{"formula": "ZrSSe", "sg": "P2/m", "case": "sheet, 1 layer", "xc": "HISS", "electron affinity [eV]": 5.17}
{"formula": "In2Al3P4Sb", "sg": "Cm, monoclinic", "case": "(010) face, 8.2 Å slab", "xc": "r²SCAN", "electron affinity [eV]": 4.05}
{"formula": "barium silver vanadium telluride (BaAgVTe3)", "sg": "P21/m, monoclinic", "case": "(100) face, 7.8 Å slab", "xc": "HISS", "electron affinity [eV]": 3.77}
{"formula": "ordered Ge0.2Si0.8", "sg": "I41/amd, tetragonal", "case": "(001) face, 6.8 Å slab, dangling bonds saturated with H", "xc": "PBEsol", "electron affinity [eV]": 3.68}
{"formula": "copper tantalum oxide (CuTa2O6)", "sg": "P-1, triclinic", "case": "(100) face, 10.9 Å slab", "xc": "HSE06", "remark": "not the ground state", "electron affinity [eV]": 3.99}
{"formula": "BaSrCdAs2", "sg": "Cmc21", "case": "(010) surface, 8.7 Å film", "xc": "PBEsol+D3(BJ)", "electron affinity [eV]": 1.43}
{"formula": "magnesium manganese chloride (Mg2MnCl6)", "case": "neutral Mn antisite on the Mg site in a sheet, 27-atom simulation cell", "xc": "PBEsol", "electron affinity [eV]": 4.42}
{"formula": "CdGa2HfO6", "sg": "P-3m1", "case": "(11-20) surface, 6.8 Å film", "xc": "r²SCAN", "electron affinity [eV]": 3.59}
{"formula": "RbBiF6", "sg": "R-3", "case": "(11-20) surface, 7.8 Å film", "xc": "r2SCAN+SOC", "electron affinity [eV]": 6.16}
{"formula": "magnesium manganese copper sulfide (MgMnCu2S4)", "sg": "I-42m, tetragonal", "case": "(100) face, 8.0 Å slab", "xc": "LDA", "electron affinity [eV]": 4.64}
{"formula": "BaO6Br2", "sg": "C2/c, monoclinic", "case": "(010) face, 8.1 Å slab", "xc": "r2SCAN+rVV10", "electron affinity [eV]": 3.17}
{"formula": "yttrium sulfide (Y2S3)", "sg": "Pnma, orthorhombic", "case": "(010) face, 7.7 Å slab", "xc": "rev-vdW-DF2", "electron affinity [eV]": 4.02}
{"formula": "aluminum vanadium oxide (Al2V2O7)", "sg": "C2/c, monoclinic", "case": "(001) face, 4.8 Å slab", "xc": "LDA+U", "electron affinity [eV]": 4.74}
{"formula": "WZ AlAs", "case": "(11-20) face, 6.0 Å slab", "experimental value": "AlAs (zincblende, F-43m): electron affinity = 3.5 eV (298 K)", "xc": "PBEsol", "electron affinity [eV]": 4.54}
{"formula": "GaAl4AsSb4", "sg": "R3m, rhombohedral", "case": "(11-20) face, 8.6 Å slab", "xc": "HISS", "electron affinity [eV]": 3.93}
{"formula": "calcium oxide (CaO2)", "sg": "Pna21, orthorhombic", "case": "(010) face, 7.2 Å slab", "xc": "SCAN", "electron affinity [eV]": 1.28}
{"formula": "cesium potassium sulfide (CsKS)", "sg": "P4/nmm, tetragonal", "case": "(100) face, 15.1 Å slab", "xc": "r2SCAN+D3(BJ)", "electron affinity [eV]": 0.79}
{"formula": "Na5Cl4Br", "sg": "C2/m", "case": "(110) surface, 11.4 Å film", "xc": "LDA", "electron affinity [eV]": 2.50}
{"formula": "Ge3SSeTe", "sg": "Cm, monoclinic", "case": "(010) face, 5.9 Å slab", "xc": "HSEsol", "electron affinity [eV]": 4.18}
{"formula": "HfSn3S4Se4", "sg": "Cm, monoclinic", "case": "two-dimensional structure, thickness 1 layer", "xc": "r2SCAN+D3(BJ)", "electron affinity [eV]": 5.77}
{"formula": "Ca2NCl", "sg": "P63/mmc, hexagonal", "case": "(11-20) face, 7.2 Å slab", "xc": "r²SCAN", "electron affinity [eV]": 1.40}
{"formula": "BaSiF6", "sg": "Fm-3m, cubic", "case": "(110) face, 12.1 Å slab", "xc": "r2SCAN+D4+SOC", "electron affinity [eV]": 1.80}
{"formula": "GeS", "sg": "P3m1, trigonal", "case": "two-dimensional structure, thickness 1 layer", "experimental value": "GeS (Pnma): electron affinity = 4.11 eV (photoemission ionisation energy minus band gap)", "xc": "EV93", "remark": "doubtful", "electron affinity [eV]": 3.50}
{"formula": "InGaP2", "sg": "R-3m", "case": "(11-20) surface, 4.0 Å film", "xc": "HISS+SOC", "electron affinity [eV]": 4.10}